DFT (PBEsol) gives ordered Hf0.75Zr0.25P (P3m1, no. 156) an atomic volume of 17.7 Å³ per atom.
r²SCAN+D3(BJ) predicts that BiTaS4 (P2/m) has an atomic volume of 23.4 Å³ per atom.
PET-OMat-S (machine-learned potential) predicts that CoPtSi4 (P4/mmm, no. 123) has an atomic volume of 14.4 Å³ per atom.
Experiment gives Ca2In (Pnma) a volume of 32.53 Å³/atom (diffraction). PET-MAD-S 1.6 (machine-learned potential) gives Ca2In (Pnma, no. 62) an atomic volume of 32.0 Å³ per atom.
HSE06 hybrid DFT predicts that HfTiMo2O10 (P-1, no. 2) has an atomic volume of 16.1 Å³ per atom.
DFT (PBEsol) predicts that Pd2AuTe6 (P-31m, no. 162) has an atomic volume of 24.4 Å³ per atom.
SCAN+rVV10 gives CSe2 (P42/mnm, no. 136) (under 1.5 GPa pressure) an atomic volume of 25.8 Å³ per atom.
HSE06 hybrid DFT predicts that Ni4BPb (P4/mmm) has an atomic volume of 12.7 Å³ per atom.
DFT-LDA gives Co2ZrSi2 (I4/mmm, no. 139) (+3% (100) biaxial strain) an atomic volume of 13.3 Å³ per atom.
r2SCAN meta-GGA gives ScAuSnS3 (Cmcm, no. 63) an atomic volume of 22.4 Å³ per atom.
DFT (PBEsol) gives CrCo (Pnma, no. 62) (under 20 GPa pressure) an atomic volume of 9.9 Å³ per atom.
r2SCAN meta-GGA gives Sc2S3 (Fddd, no. 70) (under uniaxial strain of -0.8% in the [001] direction) an atomic volume of 21.3 Å³ per atom.
r2SCAN meta-GGA predicts that Cr2MoAu12 (I4/m, no. 87) (remark: doubtful) has an atomic volume of 17.2 Å³ per atom.
DFT (PBEsol) predicts that Nb2Au3 (I4/mmm) has an atomic volume of 16.9 Å³ per atom.
r2SCAN meta-GGA predicts that ZrAgZn6 (P4/mmm, no. 123) has an atomic volume of 15.6 Å³ per atom.
r2SCAN meta-GGA predicts that CaCoNiSn2 (I-4m2, no. 119) has an atomic volume of 20.4 Å³ per atom.
DFT (PBEsol) predicts that Rb2Sn3Te5 (C2/m, no. 12) has an atomic volume of 37.8 Å³ per atom.
PET-MAD-S 1.6 (machine-learned potential) gives ordered Ga0.5Al0.5P (R3m, no. 160) an atomic volume of 20.4 Å³ per atom.
LAK predicts that NbPbAs (P4/nmm, no. 129) has an atomic volume of 22.5 Å³ per atom.
Measurements on Co2B (I4/mcm) find a volume of 8.85 Å³/atom (diffraction). r2SCAN meta-GGA gives Co2B (I4/mcm, no. 140) (remark: doubtful) an atomic volume of 8.6 Å³ per atom.
r2SCAN meta-GGA gives Sc2Ag2Cu2MgIn (P-4m2, no. 115) an atomic volume of 17.6 Å³ per atom.
MACE-MPA-0 (machine-learned potential) predicts that AgBaOH (P4/nmm, no. 129) has an atomic volume of 16.5 Å³ per atom.
r2SCAN meta-GGA gives ordered Sn0.6Si0.4 (R-3m, no. 166) an atomic volume of 28.7 Å³ per atom.
SevenNet-0 (machine-learned potential) gives CoGe2 (C2/m, no. 12) an atomic volume of 14.8 Å³ per atom.
PET-MAD-S 1.6 (machine-learned potential) predicts that Y2ScInP4 (I-4m2) has an atomic volume of 21.6 Å³ per atom.
HSE06 hybrid DFT gives ordered Ga0.5Al0.5Se (I4/mcm, no. 140) (+1.5% (001) biaxial strain) an atomic volume of 24.3 Å³ per atom.
DFT (PBEsol) gives SrPtCuGe2 (I-4m2) an atomic volume of 19.0 Å³ per atom.
DFT (PBEsol) predicts that MgGa2Te4 (Aem2, no. 39) has an atomic volume of 31.3 Å³ per atom.
PET-OMAD-S (machine-learned potential) predicts that Ga5P2AsSb2 (Imm2, no. 44) has an atomic volume of 23.7 Å³ per atom.
In the lab, C6H6N2OS2 (P21) at ambient pressure shows a volume of 11.79 Å³/atom (203 K, diffraction). SevenNet-0+D3(BJ) (machine-learned potential) predicts that C6H6N2OS2 (P21, no. 4) (under 2 GPa pressure) (remark: doubtful: it relaxed to a cell whose proportions differ from the given one's by over 8%) has an atomic volume of 9.4 Å³ per atom.
HSE06 hybrid DFT predicts that CuC2N3 (Pnma) (+2% biaxial strain in the (001) plane) (remark: doubtful: it relaxed to a cell whose proportions differ from the given one's by over 8%) has an atomic volume of 18.3 Å³ per atom.
HSE06 hybrid DFT gives BaNi2Ge (P63/mmc, no. 194) an atomic volume of 20.4 Å³ per atom.